Simulation summary

With DFT (LDA), we obtain for neutral vanadium on the tungsten site (next to 3 S and 3 Se) in trigonal WVS2Se2 (P3m1) (36-atom host supercell) a density of states within about 0.4 eV of the Fermi level of 0.465 states/eV per atom, a spin polarisation near the Fermi level of -9.03 %, a net spin moment of the cell of 4.053 μB and a largest spin moment on one atom of 0.733 μB.
Calculations on orthorhombic FeN2 (Pnnm) with DFT (r2SCAN) yield a density of states within about 0.4 eV of the Fermi level of 0.751 states/eV per atom.
With hybrid DFT (HSE06), we obtain for an In_{Au} center (site 6 of 7) in triclinic Au13Cu2 (P-1) (1 of 26 replaced) a density of states within about 0.4 eV of the Fermi level of 0.221 states/eV per atom.
With HSE03, we obtain for Ba2SrRuO6 (R-3) (remark: not the ground state) a density of states within about 0.4 eV of the Fermi level of 0.042 states/eV per atom, a spin polarisation near the Fermi level of 98.47 % and a largest spin moment on one atom of 1.207 μB.
With HSEsol, we obtain for a V_{Al}[0] center (next to 4 Al, 4 Cu and 4 Pt) in tetragonal Pt3Cu2Al3 (P4mm) (32-atom host supercell) a density of states within about 0.4 eV of the Fermi level of 0.292 states/eV per atom.
Calculations on an Al_{Si} center in orthorhombic ScSi (Pnma) (1 of 16 replaced) with hybrid DFT (HSE06) yield a density of states within about 0.4 eV of the Fermi level of 0.376 states/eV per atom.
Calculations on L21 MnCo2Ge with AM05 yield a density of states within about 0.4 eV of the Fermi level of 0.438 states/eV per atom, a spin polarisation near the Fermi level of 54.55 % and a largest spin moment on one atom of 2.891 μB. Experiment gives it an ordered moment of 3.25 μB (for Mn, XMCD).
With DFT (LDA), we obtain for monoclinic NbAsTe (C2/m) a density of states within about 0.4 eV of the Fermi level of 0.654 states/eV per atom.
Calculations on a V_{Rh}[0] center (5-fold site) in tetragonal Ca2Rh3PtSn4 (P-4m2) (30-atom host supercell) with hybrid DFT (HSE06) yield a density of states within about 0.4 eV of the Fermi level of 0.424 states/eV per atom.
Calculations on monoclinic TiWCoPtSi4 (Cm) with EV93 yield a density of states within about 0.4 eV of the Fermi level of 0.533 states/eV per atom.
Calculations on a Sc_{Al}[0] center in cubic ScHfAl4 (F-43m) (48-atom host supercell) with r2SCAN+SOC yield a density of states within about 0.4 eV of the Fermi level of 0.432 states/eV per atom.
With DFT (PBEsol), we obtain for a neutral Cu vacancy (next to 5 Ag and 7 Cu) in Ag3Cu4 (P1) (35-atom cell) a density of states within about 0.4 eV of the Fermi level of 0.296 states/eV per atom.